First-principles data

| Crystal | Space group | measured | Functional | Result |
|---|---|---|---|---|
| HfZrSnO6 | P3m1, no. 156 | - | SevenNet-0 (machine-learned potential) | elastic modulus C44 141.0 GPa; Poisson's ratio νH in the Hill approximation 0.321; longitudinal wave velocity of the polycrystalline aggregate 6.408 km s⁻¹; polycrystalline shear wave velocity 3.288 km s⁻¹; Debye temperature from elastic wave velocities 488.4 K |
| fcc Pd | - | C44 = 71.2 GPa (fcc, 0 K), Poisson's ratio = 0.39 (polycrystal, 295 K), longitudinal speed of sound = 4540 m/s (fcc, 293 K), transverse speed of sound = 1932 m/s (polycrystal, 293 K), Debye temperature = 275 K (from elastic constants, elastic constants extrapolated to 0 K) | LDA | elastic modulus C44 80.18 GPa; Poisson's ratio νH in the Hill approximation 0.387; longitudinal wave velocity of the polycrystalline aggregate 4.929 km s⁻¹; polycrystalline shear wave velocity 2.117 km s⁻¹; Debye temperature from elastic wave velocities 294.3 K |
| Ga5N4As | I-4m2, no. 119 | - | GFN1-xTB (tight binding) | elastic modulus C44 45.71 GPa; Poisson's ratio νH in the Hill approximation 0.297; empirical Vickers hardness estimate 6.023 GPa; longitudinal wave velocity of the polycrystalline aggregate 5.078 km s⁻¹; polycrystalline shear wave velocity 2.731 km s⁻¹; Debye temperature from elastic wave velocities 369.0 K |
| Ga2Al3P4As | R3m, no. 160 | - | PET-MAD-S 1.6 (machine-learned potential) | elastic modulus C44 40.49 GPa; Poisson's ratio νH in the Hill approximation 0.249; empirical Vickers hardness estimate 6.972 GPa; longitudinal wave velocity of the polycrystalline aggregate 6.441 km s⁻¹; polycrystalline shear wave velocity 3.723 km s⁻¹; Debye temperature from elastic wave velocities 446.7 K |
| CSi5 | P3m1, no. 156 | - | GFN1-xTB (tight binding) | elastic modulus C44 45.35 GPa; Poisson's ratio νH in the Hill approximation 0.293; empirical Vickers hardness estimate 6.675 GPa; longitudinal wave velocity of the polycrystalline aggregate 8.091 km s⁻¹; polycrystalline shear wave velocity 4.379 km s⁻¹; Debye temperature from elastic wave velocities 552.1 K |
| TaSiC2 | P3m1 | - | SevenNet-l3i5 (machine-learned potential) | elastic modulus C44 44.27 GPa; Poisson's ratio νH in the Hill approximation 0.352; longitudinal wave velocity of the polycrystalline aggregate 6.054 km s⁻¹; polycrystalline shear wave velocity 2.890 km s⁻¹; Debye temperature from elastic wave velocities 418.9 K |
| Mg3Sc | Pm-3m, no. 221 | - | PBEsol | elastic modulus C44 45.30 GPa; Poisson's ratio νH in the Hill approximation 0.330 |
| HfNbN2 | P-6m2, no. 187 | - | SevenNet-0 (machine-learned potential) | elastic modulus C44 117.1 GPa; Poisson's ratio νH in the Hill approximation 0.352; longitudinal wave velocity of the polycrystalline aggregate 6.162 km s⁻¹; polycrystalline shear wave velocity 2.944 km s⁻¹; Debye temperature from elastic wave velocities 439.8 K |
| YScInN3 | P3m1, no. 156 | - | PET-OMat-S (machine-learned potential) | elastic modulus C44 75.56 GPa |
| La2Au2GeIn | P3m1, no. 156 | - | PET-MAD-S 1.6 (machine-learned potential) | elastic modulus C44 36.70 GPa; Poisson's ratio νH in the Hill approximation 0.350; longitudinal wave velocity of the polycrystalline aggregate 3.334 km s⁻¹; polycrystalline shear wave velocity 1.603 km s⁻¹; Debye temperature from elastic wave velocities 183.1 K |
| MnFeCo6 | P4/mmm | - | PET-OMat-S (machine-learned potential) | elastic modulus C44 119.3 GPa; Poisson's ratio νH in the Hill approximation 0.191; longitudinal wave velocity of the polycrystalline aggregate 4.795 km s⁻¹; polycrystalline shear wave velocity 2.964 km s⁻¹; Debye temperature from elastic wave velocities 437.1 K |
| InTiAs2 | P3m1 | - | PET-OMat-S (machine-learned potential) | elastic modulus C44 7.50 GPa; Poisson's ratio νH in the Hill approximation 0.429; longitudinal wave velocity of the polycrystalline aggregate 3.635 km s⁻¹; polycrystalline shear wave velocity 1.284 km s⁻¹; Debye temperature from elastic wave velocities 144.7 K |